When ScYO3 (space group R-3) is calculated with SevenNet-0 (machine-learned potential), the cell volume per atom is 13.4 Å3/atom. We ran PBEsol0 on HfSnS2Se2 (space group P3m1) (-4.5% biaxial strain in the (0001) plane, other dimensions held) and found that its theoretical VBM–CBM gap is 1.41 eV. When a two-dimensional (2D) nanosheet of Mo2S3Se is calculated with HSE06@PBE (remark: doubtful), the ionization potential (IP) is 5.65 eV. When Ta3Nb3C2P4 (space group P-3m1) is calculated with r²SCAN, the density of states N(E) averaged over approximately EF ± 0.4 eV is 0.627 states/eV per atom. We ran PBE on a sheet of AlN (+1.6% biaxial strain in its plane) (remark: without LO-TO splitting) and found that its highest phonon wavenumber at q = 0 (without LO–TO splitting) is 795 cm-1. When MnGa2SiO6 (space group P-6m2) is calculated with TPSS, the density of states N(E) averaged over approximately EF ± 0.2 eV is 0.148 states/eV per atom, the spin polarisation in the vicinity of the Fermi level is 4.76 % and the largest local spin magnetic moment μ_spin is 4.048 μ_B. We ran PET-OMat-S+D3(BJ) (machine-learned potential) on Y2ScAlN4 (space group R3m) (remark: without LO-TO splitting) and found that its highest phonon wavenumber at q = 0 (without LO–TO splitting) is 642 cm-1. We ran PBEsol+D3 on RbSO2F (space group P21/m) (+2% biaxial strain in the (001) plane, other dimensions held) (remark: doubtful) and found that its CBM effective mass is 2.03 m_0. When CsAgO (space group Cmcm) is calculated with PBEsol (remark: without LO-TO splitting), the highest phonon wavenumber at q = 0 (without LO–TO splitting) is 520 cm-1. When Ag4PdCuSn2 (space group Pm) ((001)-plane biaxial strain: +0.75%) is calculated with PBEsol, the lattice parameter a is 5.026 Å, the lattice parameter b is 4.685 Å, the lattice constant c is 5.806 Å, the volumetric mass density is 10.19 g/cm³, the mean nearest-neighbour distance is 2.816 Å and the shortest Sn nearest-neighbour distance is 2.819 Å. We ran PBEsol on ZrNiSi2 (space group Pmn2_1) (under biaxial strain of +1.5% in the (100) plane, other dimensions fixed) and found that its mean nearest-neighbour distance is 2.457 Å, its shortest Zr nearest-neighbour distance is 2.729 Å and its longest Zr–neighbour distance in the first coordination sphere is 3.429 Å. When CdZnAl4O8 (space group F-43m) (+4.5% [110] uniaxial strain) is calculated with PBE0@PBE, the theoretical VBM–CBM gap is 5.23 eV. We ran r²SCAN on a two-dimensional (2D) nanosheet of SnMgO2 (+1.5% uniaxial strain along the shortest lattice vector) (remark: doubtful) and found that its E_vac − E_CBM is 0.90 eV. When Co (space group Fm-3m) is calculated with WC+SOC, the density of states N(E) averaged over approximately EF ± 0.2 eV is 1.198 states/eV per atom, the ⟨vF⟩ is 3.545 10⁵ m/s and the largest local spin magnetic moment μ_spin is 1.660 μ_B. In the lab, Co (cubic close-packed (fcc), nanocrystalline, Fm-3m) shows an ordered moment of 1.8 μB (film, 21.6 nm, for Co, 300 K, SQUID magnetometry). When AuNiSb2 (space group P-3m1) is calculated with r²SCAN, the density of states N(E) averaged over approximately EF ± 0.2 eV is 0.413 states/eV per atom and the ⟨vF⟩ is 7.087 10⁵ m/s. When Hf3Ru3BiAsP (space group P-6) (at 2.5 GPa) is calculated with PET-OMat-S (machine-learned potential), the cell volume per atom is 17.1 Å3/atom.